Calculated properties

At the PBEsol level, the (110) face of AuSn3 (P4/mmm) (thickness t = 4.2 Å) shows a surface energy of 0.58 J/m2. According to PBE+D3(BJ), a two-dimensional (2D) nanosheet of Sc2SeTe2 (R-3m) (number of layers: 2) has a density of states within about 0.2 eV of the Fermi level of 0.108 states/eV per atom. At the PBE+D3(BJ) level, MoS4W (Cm) shows a calculated band gap of 0.80 eV. Experimentally, MoS4W (alloy, P63/mmc) has a band gap of 1.4 eV (photoluminescence at ambient conditions). At the MACE-MPA-0 (machine-learned potential) level, InAlO3 (Cm) shows a volume of 11.8 Å³/atom. According to PBEsol, C substituting for N in TaNbN2 (P-6) (16.7% C) has a lattice constant a of 5.203 Å, a lattice constant c of 5.799 Å, a mean distance from the doped site to its 5 nearest neighbours of 2.142 Å and a change in volume per atom of 0.985 %. According to rSCAN, Heusler GeLiPd2 has a density of states within about 0.4 eV of the Fermi level of 0.440 states/eV per atom. At the r2SCAN level, N substituting for B (site 3 of 3) in hP12-WB2 (P63/mmc) (12.5% N) shows a density of states within about 0.4 eV of the Fermi level of 0.298 states/eV per atom. At the PBEsol level, O8Pb2SiSn (P2) shows a volume of 11.7 Å³/atom. At the rVV10 level, a two-dimensional (2D) nanosheet of AsB (P6_3/mmc) (layer count 1) shows an ionization potential of 4.97 eV. At the PBEsol level, a neutral O monovacancy (site 1 of 4) in Ge3O8Si (C2) (supercell of 24 atoms) shows a calculated widest gap near the Fermi level of 3.650 eV and a calculated gap between filled and empty levels of 3.650 eV. According to LDA, LaYAl2O6 (R32) has a volume of 10.2 Å³/atom. At the LDA level, neutral antisite Al on the Cd sublattice in Al2CdMgSc4 (R-3m) (32-atom cell, chemical potentials of the pure elements) shows a formation energy of -0.32 eV. According to r2SCAN, a sheet of beta-GaSe (P63/mmc) (1 layer) has an ionization potential of 6.14 eV. Measurements on GaSe (P-6m2) find an ionisation energy of 5.4 eV (ultraviolet photoemission in ultrahigh vacuum). According to LDA+SOC, Mo2NbS3Se5W (Pm) (remark: doubtful) has a density of states within about 0.4 eV of the Fermi level of 0.267 states/eV per atom. According to LDA, MgZn4S5 (R3m) has a formation energy of -1.01 eV/atom. According to r2SCAN, Ta on the Mo site in Mo2W3 (I4/mmm) (substituted fraction x = 1/10) (remark: doubtful) has a substitution energy of -0.56 eV. At the AM05 level, In on the Si site in C2SiZr (R3m) (substituted fraction x = 1/7) (remark: doubtful: it includes the strain energy of another functional's geometry) shows a substitution energy of 1.94 eV. According to LDA, the (11-20) face of CdMg2O4Zn (P3m1) (thickness t = 6.6 Å) has a surface energy of 1.23 J/m2. At the PBEsol level, the (11-20) face of Al2O3 (R3m) (thickness t = 4.5 Å) shows a surface energy of 1.62 J/m2. In experiments on Al2O3 (phase not stated), the mean surface energy is 0.9 J/m². At the r2SCAN level, a neutral Nb monovacancy in MoNb2Si6 (C222) (supercell of 36 atoms) shows a density of states within about 0.4 eV of the Fermi level of 0.276 states/eV per atom. At the MS2 level, the (0001) face of 4H-Ag (thickness t = 4.7 Å) shows a work function of 4.62 eV. In the lab, Ag (phase not stated) shows a work function of 4.26 eV (relatively uncertain value, photoemission). According to LDA, a two-dimensional (2D) nanosheet of 3R-NbSe2 (number of layers: 4) has a work function of 5.96 eV. When NbSe2 (P63/mmc) is measured, the work function is 5.9 eV. At the PBEsol level, wurtzite GaP (P63mc) shows a lattice constant a of 3.831 Å, a lattice constant c of 6.315 Å, a density of 4.167 g/cm³, a mean distance to the nearest neighbour of 2.351 Å and a shortest distance between two atoms of 2.351 Å. As measured, GaP (P63mc) has a = 3.839, c = 6.34 Å (nanostructure, powder X-ray diffraction). As measured, GaP (zincblende, F-43m) has a density of 4.13 g/cm³ (300 K). At the PBEsol level, Cd4SSe3 (Pmm2) shows a calculated band gap of 0.60 eV. According to PBE, the (11-20) face of CoNiPd (P3m1) (thickness t = 3.9 Å) has a surface energy of 1.85 J/m2. According to PBEsol, the (010) face of Mo3Si8W (Immm) (thickness t = 7.9 Å) (remark: doubtful: it includes the strain energy of another functional's geometry) has a surface energy of 2.58 J/m2. At the MACE-MPA-0+D3(BJ) (machine-learned potential) level, a neutral O monovacancy (next to 3 Al and 1 Cu) in AlCu2InO4 (P-3m1) (32-atom cell, chemical potentials of the pure elements) shows a formation energy of 5.59 eV. According to rSCAN, a neutral As monovacancy (next to 4 Ga) in AlAs5Ga4 (I-4) (40-atom cell, chemical potentials of the pure elements) (remark: doubtful: it includes the strain energy of another functional's geometry) has a formation energy of 3.97 eV. According to PBEsol, zinc-blende CdTe has a volume of 33.9 Å³/atom. Experimentally, CdTe (F-43m) has a volume of 34.01 Å³/atom (diffraction). According to PBE, a two-dimensional (2D) nanosheet of CrMoO12Re2 (remark: doubtful) has a largest spin moment on one atom of 0.858 μB. At the PBE level, the (11-20) surface of In2GaAlP4 (P3m1) (4.0 Å film) shows a surface energy of 0.48 J/m2. According to PBEsol, Pb2Sb3AsO12 (P312) has a volume of 14.1 Å³/atom.